Simulation summary

## ordered AgCl0.5Br0.5 [P4/nmm, #129]
GFN1-xTB (tight binding) results
volume per atom: 23.5 Å³/atom

## pyrochlore La2Ti2O7 [Fd-3m]
DFT (PBEsol) results
volume per atom: 12.7 Å³/atom
lab value: La2Ti2O7 (P21): volume = 12.65 Å³/atom (diffraction)

## ZrBeSi [P6_3/mmc, #194]
DFT (PBEsol) results
volume per atom: 14.3 Å³/atom

## NbSi2C3 [I-4m2, #119], uniaxial strain ε = -3% along [001]
DFT (PBEsol) results
volume per atom: 11.5 Å³/atom

## BaSrHf2O6 [Fm-3m], -1.5% biaxial strain in the (001) plane
PET-OMAD-S (machine-learned potential) results
volume per atom: 13.7 Å³/atom

## θ-tantalum(III) nitride
optB86b-vdW results
volume per atom: 10.8 Å³/atom
lab value: volume = 10.78 Å³/atom (diffraction)

## BaPbSn2O6 [Pmm2, #25], -1% biaxial strain parallel to (100)
SevenNet-0 (machine-learned potential) results
volume per atom: 14.3 Å³/atom

## ordered Ga0.5Al0.5N [P3m1, #156], -0.5% biaxial strain parallel to (0001)
SevenNet-l3i5 (machine-learned potential) results
volume per atom: 11.1 Å³/atom

## VMnNi6 [Pmm2, #25]
DFT (PBEsol) results
volume per atom: 10.7 Å³/atom

## ordered Mg0.5Zn0.5O [Pm, #6]
rigid-ion Morse (force field) results
volume per atom: 11.8 Å³/atom

## Ti2ZrMoSi4 [Pm, #6], uniaxial strain ε = +2.4% along [100]
DFT (PBE) results
volume per atom: 15.6 Å³/atom

## HfSiC2 [R3m, #160]
DFT (PBEsol) results
volume per atom: 12.9 Å³/atom

## corundum-type diindium trisulfide, -1% biaxial strain parallel to (10-10)
PET-OMat-S+D3(BJ) (machine-learned potential) results
volume per atom: 22.0 Å³/atom
lab value: unstrained In2S3 (R-3c): volume = 21.83 Å³/atom (diffraction)

## FePtNi2 [Pmm2, #25]
EAM (force field) results
volume per atom: 11.7 Å³/atom

## cubic diamond (carbon), +1.5% biaxial strain parallel to (001)
DFT (LDA) results
volume per atom: 5.7 Å³/atom
lab value: unstrained C (Fd-3m): volume = 5.67 Å³/atom (diffraction)

## La2AlGaO6 [P4/mmm]
MACE-MPA-0 (machine-learned potential) results
volume per atom: 11.5 Å³/atom

## anatase TiO2 [I41/amd], -3% biaxial strain in the (001) plane
DFT (r2SCAN) results
volume per atom: 11.2 Å³/atom
lab value: unstrained TiO2 (I41/amd): volume = 11.37 Å³/atom (298 K, diffraction)

## CdSiSe2 [P-6m2, #187], uniaxial strain ε = -3% along [0001]
rev-vdW-DF2 results
volume per atom: 26.1 Å³/atom

## InNa3Se2 [Pmmm, #47]
DFT (r2SCAN) results
volume per atom: 31.5 Å³/atom

## Sn2CGe [Pm, #6], at p = 12 GPa
DFT (PBEsol) results
volume per atom: 16.8 Å³/atom

## RhCoCuNi [C2, #5]
DFT (PBE) results
volume per atom: 12.2 Å³/atom

## Sr2ZrRuO6 [P4/mbm], +1% uniaxial strain along [110]
MACE-MPA-0 (machine-learned potential) results
volume per atom: 13.5 Å³/atom

## MoTaN2 [P-6m2]
DFT (PBE) results
volume per atom: 10.5 Å³/atom

## CaSrTi2O6 [Amm2, #38], -1% biaxial strain parallel to (001)
DFT (LDA) results
volume per atom: 11.2 Å³/atom

## low quartz (silicon(IV) oxide), at p = 1.5 GPa
DFT (r2SCAN) results
volume per atom: 12.2 Å³/atom
lab value: SiO2 (P3121) at ambient pressure: volume = 12.62 Å³/atom (diffraction)

## FeCoZnSi [F-43m, #216], at p = 9 GPa
SCAN results
volume per atom: 11.1 Å³/atom

## CaHfFe4 [F-43m, #216]
DFT (PBEsol) results
volume per atom: 14.2 Å³/atom

## NiCuIn4 [I422, #97]
MACE-MPA-0 (machine-learned potential) results
volume per atom: 19.4 Å³/atom

## rock-salt BaSe [Fm-3m], +1.5% biaxial strain in the (001) plane
PBE+D3(BJ) results
volume per atom: 36.8 Å³/atom
lab value: unstrained BaSe (Fm-3m): volume = 35.94 Å³/atom (diffraction)

## BeHg2ZnTe4 [Pmm2]
DFT (PBEsol) results
volume per atom: 29.5 Å³/atom

## W3TiSi5 [Cm]
DFT (PBEsol) results
volume per atom: 14.1 Å³/atom

## ordered Ge0.2Si0.8C [I-4, #82], uniaxial strain ε = -3% along [110]
DFT (PBEsol) results
volume per atom: 10.5 Å³/atom